Computed values

As measured, CdO (rocksalt, Fm-3m) has a highest zone-centre phonon of 262 cm⁻¹ (infrared measurements). Calculations on wurtzite CdO (#186) with BLYP+D3(BJ) (remark: without LO-TO splitting) yield a highest zone-center phonon of 448 cm⁻¹. With MACE-MPA-0 (machine-learned potential), we obtain for trigonal NiPtSe2 (#164) (remark: without LO-TO splitting) a highest zone-center phonon of 193 cm⁻¹. With PBEsol, we obtain for NiAs-type NiTe (#194) (remark: without LO-TO splitting) a highest zone-center phonon of 216 cm⁻¹. Calculations on hexagonal BaAg5 (#191) (constrained to the BaSn5 lattice) with PBEsol (remark: without LO-TO splitting) yield a highest zone-center phonon of 133 cm⁻¹. With SevenNet-l3i5 (machine-learned potential), we obtain for hexagonal CaY6Ag (#187) (remark: without LO-TO splitting) a highest zone-center phonon of 140 cm⁻¹. Calculations on K2NaCl3 (P-3m1) (-2.4% biaxial strain in the (0001) plane) with PBE (remark: without LO-TO splitting) yield a highest zone-center phonon of 206 cm⁻¹. With Stillinger-Weber (force field), we obtain for trigonal CdHgZnS3 (#156) ((0001) in-plane biaxial strain of -3.6%) (remark: without LO-TO splitting) a highest zone-center phonon of 459 cm⁻¹. Calculations on SnSi5C6 (P3m1) (at 1.5 GPa) with PBEsol (remark: without LO-TO splitting) yield a highest zone-center phonon of 941 cm⁻¹. With PBE+D3(BJ), we obtain for trigonal SnZrNb2S8 (#156) (remark: without LO-TO splitting) a highest zone-center phonon of 380 cm⁻¹. Calculations on chalcopyrite BeSnAs2 (#122) (uniaxial [110] strain of +0.5%) with PBEsol (remark: without LO-TO splitting) yield a highest zone-center phonon of 530 cm⁻¹. Experiment gives InN (F-43m) a highest zone-centre phonon of 457 cm⁻¹ (film, Raman scattering). With GFN1-xTB (tight binding), we obtain for wurtzite InN (+2.25% shear, axes [11-20] and [0001]) (remark: without LO-TO splitting) a highest zone-center phonon of 432 cm⁻¹. With PBE, we obtain for zincblende ScP (remark: without LO-TO splitting) a highest zone-center phonon of 312 cm⁻¹.